| Crystal | Symmetry | Case | experimental value | Functional | Remark | Result |
|---|---|---|---|---|---|---|
| Hf2O8SiTi | Cmm2, #35 | (100) in-plane biaxial strain of +2% | - | PET-OMat-S (machine-learned potential) | - | energy relative to the unstrained cell 14.73 meV/atom; mean in-plane stress, positive in tension 10.13 GPa |
| ZrTi2CrC4 | C2/m | +1% biaxial strain in the (001) plane | - | DFT-PBEsol | - | volume 10.4 Å³/atom |
| Co8Fe2MnNi | Cmm2, #35 | (001) in-plane biaxial strain of -1.2% | - | DFT-PBE | - | volume 11.1 Å³/atom |
| Au2PdPt | P2/m, #10 | -1.5% axial strain in the [100] direction | - | DFT-PBEsol | doubtful: the average over energy may be far from the value at the Fermi level itself, and can even change the other way | density of states within about 0.4 eV of the Fermi level 0.641 states/eV per atom |
| N2TaW | Pmm2, #25 | - | - | PET-MAD-S 1.6 (machine-learned potential) | - | formation energy -0.75 eV/atom |
| wurtzite indium nitride | P63mc, #186 | - | band gap = 0.7 eV (300 K, direct) | B3LYP | - | calculated band gap 1.01 eV |
| Cu3Au-type Ag3Au | - | - | - | EAM (force field) | - | volume 16.8 Å³/atom |
| O4TiV | P-421m, #113 | +1.5% axial strain in the [110] direction | - | DFT-PBEsol | - | volume 10.1 Å³/atom |
| silica | P6222, #180 | +0.75% axial strain in the [1-100] direction | SiO2 (amorphous): electron mass = 0.5 m_e (film, tunnelling effective mass, thermally grown thin oxide, Fowler-Nordheim tunnelling) | r²SCAN+D3(BJ) | - | mean electron effective mass 0.52 m_e |
| MgO6Zn5 | P3m1, #156 | - | - | PBE+D3 | - | calculated band gap 1.25 eV |
| BiS3Sb | Cm, #8 | fixed BiSbSe3 cell | - | DFT (LDA) | - | calculated smallest direct gap 0.562 eV |
| boron nitride | F-43m, #216 | - | volume = 5.91 Å³/atom (diffraction) | PBE+D3(BJ) | - | volume 5.9 Å³/atom |
| bismuth oxyselenide | I4/mmm, #139 | - | - | MS2 | without LO-TO splitting | highest zone-center phonon frequency 445 cm-1 |
| InAlPSb | P3m1 | - | - | MACE-MPA-0 (machine-learned potential) | - | lowest optical phonon at the zone centre (negative if imaginary) 53.97 cm⁻¹ |
| CdPbSeTe | R3m, #160 | -1.5% axial strain in the [11-20] direction | - | DFT-PBEsol | - | volume 27.5 Å³/atom |
| Gd2N3Ti | Immm, #71 | - | - | SevenNet-0 (machine-learned potential) | without LO-TO splitting | highest zone-center phonon frequency 475 cm-1 |
| SrSe | Fm-3m | +1.2% shear strain between [001] and [110] | unstrained SrSe (Fm-3m): static permittivity = 8.5 | DFT (LDA) | - | static dielectric constant 11.3 |
| CHf2N | R-3m, #166 | fixed Ti2CN cell | - | rSCAN | - | density of states within about 0.2 eV of the Fermi level 0.183 states/eV per atom |
| AlCuNb2 | Pmmm, #47 | (001) in-plane biaxial strain of +2% | - | DFT-r2SCAN | doubtful | energy relative to the unstrained cell 10.05 meV/atom |
| MgO8Zn7 | Pm, #6 | -1.6% axial strain in the [010] direction | - | DFT-PBE | - | lattice constant a 5.717 Å; lattice constant b 3.233 Å; lattice constant c 10.60 Å; density 5.170 g/cm³; mean distance to the nearest neighbour 1.992 Å; shortest distance from Mg to its first shell of neighbours 1.975 Å |
| Ga2Li2Sr | I4/mmm, #139 | - | - | PET-OMat-S (machine-learned potential) | - | lowest optical phonon at the zone centre (negative if imaginary) 56.47 cm⁻¹ |
| AlIn2N4Sc | Pmmm, #47 | - | - | r²SCAN+D3(BJ)-ATM | - | volume 11.3 Å³/atom |
| Mo3S5Te | - | sheet | - | BLYP | doubtful | ionization energy 5.29 eV |
| GeO6Si2 | C2, #5 | (001) in-plane biaxial strain of +0.8% | - | vdW-DF-C09 | - | volume 12.2 Å³/atom |
| Li2TaNbO6 | I4mm | +1.5% biaxial strain in the (001) plane | - | BLYP | - | energy relative to the unstrained cell 4.281 meV/atom; mean in-plane stress, positive in tension 3.795 GPa |
| PbHfO3 | Pm-3m | on the lattice of PbRuO3 | unstrained PbHfO3 (perovskite, Pbam): band gap = 3.4 eV (optical measurement) | DFT-r2SCAN | - | calculated band gap 2.94 eV |
| NaZnP | P4/nmm | -1.5% uniaxial strain along [001] | - | PBE+D3 | - | calculated band gap 0.91 eV |
| AlGaP2 | P-4m2 | - | - | PET-OMAD-S (machine-learned potential) | - | volume 20.3 Å³/atom |
| Al2CoNi | P21, #4 | external pressure of 9 GPa | - | DFT-r2SCAN | - | longest distance from Al to its first shell of neighbours 2.826 Å; change in volume -4.556 % |
| CoNiPtRu | Pmm2, #25 | - | - | PET-OMat-S (machine-learned potential) | - | formation energy 0.05 eV/atom |
| ScTe2Y | R-3m, #166 | - | - | SevenNet-0 (machine-learned potential) | - | volume 27.5 Å³/atom |
| Al2GaN4Y | P-42m, #111 | [110]–[001] shear strain: +5.4% | - | RPBE | - | hole mass (harmonic mean over directions) 1.775 m_e |